Simulation summary

r2SCAN+rVV10 predicts that InBAsSb in Pmm2, no. 25 has a density of states within about 0.2 eV of the Fermi level of 0.448 states/eV per atom and a mean Fermi velocity of 6.989 10⁵ m/s.

GLLB-SC predicts that TiHfSi2O8 in Pmmm, no. 47 (ε_biax = -4.5% in the (010) plane) has an electron effective mass of 0.84 m_e.

Experimentally, ZnGeN2 (Pna21) has a = 5.467, b = 6.446, c = 5.191 Å (powder XRD, on the paper's own axes). DFT-PBEsol gives orthorhombic ZnGeN2 (ε_biax = +1.5% in the (001) plane) a lattice constant a of 5.541 Å, a lattice constant b of 6.517 Å, a lattice constant c of 5.157 Å, a density of 5.922 g/cm³, a mean distance to the nearest neighbour of 1.921 Å and a shortest distance from Zn to its first shell of neighbours of 2.037 Å.

DFT-PBE gives NbTaLiNaO6 in C2, no. 5 (uniaxial [001] strain of -1%) a lattice constant a of 5.178 Å, a lattice constant b of 9.755 Å, a lattice constant c of 5.320 Å, a density of 5.006 g/cm³, a mean distance to the nearest neighbour of 2.002 Å and a shortest distance from Ta to its first shell of neighbours of 1.961 Å.